Computed values

Compound, Symmetry, Method, Formation energy from the elements [eV atom⁻¹], experimental value
monoclinic Rb₅Li₆B₁₁O₂₂, "C2, no. 5", r²SCAN, -2.5, -
cubic yttrium oxide, "Ia-3, no. 206", r2SCAN+D3, -3.9, "formation enthalpy -1905.3 kJ/mol, or -3.9494 eV/atom (298 K)"
spinel mercury chromium sulfide, -, LAK, -0.8, -
orthorhombic La₄Ni₃O₁₀ (La4310), "Cmce, no. 64", PBE+U, -2.6, -
orthorhombic Pb₂(VO)₃(SeO₃)₅, "Pnma, no. 62", r2SCAN+D4, -1.5, -
orthorhombic K₂O₂ (potassium peroxide), "Cmce, no. 64", optB88-vdW, -1.3, formation enthalpy -494.1 kJ/mol (298.15 K)
millerite (NiS), R3m, LDA, -0.5, "formation enthalpy -82 kJ/mol (millerite, 298.15 K)"
orthorhombic Th₂S₃ (thorium sesquisulfide), "Pnma, no. 62", PBE0, -2.2, formation enthalpy -1082.7 kJ/mol (298 K)
gillespite I (BaFeSi₄O₁₀), -, HSE, -2.8, -
tetragonal TlInTe2, I4/mcm, BEEF-vdW, -0.4, -
CdI2-type GeI2, P-3m1, LAK, -0.2, formation enthalpy -92 kJ/mol (298 K)
tetragonal RbSn₂Br₅, "I4/mcm, no. 140", r2SCAN0, -1.2, -
NaMgF3, Pnma, r²SCAN, -3.5, "formation enthalpy -1716 kJ/mol, or -3.557 eV/atom (298 K)"
orthorhombic ZrGeTe₄, "Cmc2₁, no. 36", HSE06+D3, -0.6, -
trigonal BiTeI (bismuth telluroiodide), "P3m1, no. 156", BEEF-vdW, -0.4, "formation enthalpy -82.58 kJ/mol (298 K, EMF data of Aliev and Babanly 2008)"
α-potassium bifluoride, -, "MACE-MPA-0 (a learned potential that was trained on PBE), at its own relaxed structure and not DFT's", -2.3, "formation enthalpy -219.98 kcal/mol, or -2.3848 eV/atom (298 K)"
tetragonal Sr₂CuO₂Cl₂ (strontium copper oxychloride), "I4/mmm, no. 139", revPBE+D3, -2.2, -
orthorhombic Ir₂S₃ (iridium(III) sulfide), "Pbcn, no. 60", r²SCAN, -0.5, formation enthalpy -234 kJ/mol
cubic iron disulfide, -, B3LYP, -0.4, formation enthalpy -178.2 kJ/mol
wurtzite CdSe, P63mc, optB88-vdW, -0.6, formation enthalpy -32.6 kcal/mol (300 K)
β-silver iodide, "P6₃mc, no. 186", "r2SCAN, corrected for spin-orbit coupling", -0.3, "formation enthalpy -14.91 kcal/mol, or -0.3233 eV/atom (iodargyrite, 298 K)"
monoclinic Tl₂TeI₆, "P2₁/c, no. 14", r2SCAN-L, -0.4, -
L12 scandium trialuminide, -, vdW-DF-cx, -0.5, "formation enthalpy -174 kJ/mol (L12 ordered cubic, 300 K)"
spinel LiTi₂O₄, "Fd-3m, no. 227", MS2, -3.0, -
ReSi, P213, r2SCAN0, -0.4, "formation enthalpy -52.7 kJ/mol (cubic, 298 K, uncertainty 20.9 kJ/mol)"
CaC2-type potassium superoxide, -, r2SCAN+rVV10, -1.0, "formation enthalpy -284.93 kJ/mol, or -0.98437 eV/atom (298 K)"
hexagonal NbAu₂, "P6/mmm, no. 191", vdW-DF3-opt2, -0.2, -
rhombohedral K₂Ca(CO₃)₂, "R-3m, no. 166", revTPSS, -2.0, -
triclinic Tl₄Nb₂S₁₁, "P-1, no. 2", MS2, -0.6, -
monoclinic KBaB₅O₉, "P2₁/c, no. 14", B3LYP, -2.8, -
cubic Ba₄Ag₃Ge₂₀, "Pm-3n, no. 223", HSEsol, -0.3, -
EuCdGeS4, Ama2, r²SCAN, -1.1, -